Simulation summary

Q: What does PBE+D3(BJ) give for InGaPSb (P3m1, trigonal) (biaxially strained by +1.2% in the (0001) plane)?
A: The average volume per atom is 27.6 Å³/atom.

Q: What does PBE give for Si3C (R3m, rhombohedral)?
A: The average volume per atom is 14.8 Å³/atom.

Q: What does PBEsol give for spinel Ni3O4 (biaxially strained by +3% in the (001) plane)?
A: The average volume per atom is 9.3 Å³/atom.

Task: estimate the MACE-MPA-0 (machine-learned potential) result for SrCaHf2O6 (Fm-3m).
Answer: average volume per atom 14.0 Å³/atom

Task: estimate the PBE+D3(BJ) result for BiSbTe3 (R3m, rhombohedral) (R3m configuration, 50% heteroatomic pairs).
Answer: average volume per atom 32.5 Å³/atom

Q: What does PBE give for TaNbSe5 (Pmm2)?
A: The average volume per atom is 26.6 Å³/atom.

Task: estimate the PBE+rVV10L result for PbSiP2 (R3m, rhombohedral) (under 4 GPa).
Answer: average volume per atom 23.1 Å³/atom

Q: What does PET-OMAD-S (machine-learned potential) give for ordered Sb0.5As1.5Ga (P3m1, trigonal)?
A: The average volume per atom is 25.9 Å³/atom.

Task: estimate the PBEsol+D3(BJ)-ATM result for In3P2As (P3m1).
Answer: average volume per atom 25.6 Å³/atom

Q: What does r²SCAN give for GaAlNP (R3m, rhombohedral) (under 2.5 GPa)?
A: The average volume per atom is 14.8 Å³/atom.

Task: estimate the PBEsol result for the Li-Ni-Ga compound Li2Ni3Ga (R-3m, rhombohedral) (biaxially strained by +2% in the (10-10) plane).
Answer: average volume per atom 13.0 Å³/atom

Task: estimate the PBE result for vanadium(IV) oxide(B) (biaxially strained by +0.8% in the (001) plane).
Answer: average volume per atom 11.5 Å³/atom
Experimentally, unstrained VO2 (C2/m) has a volume of 11.42 Å³/atom (diffraction).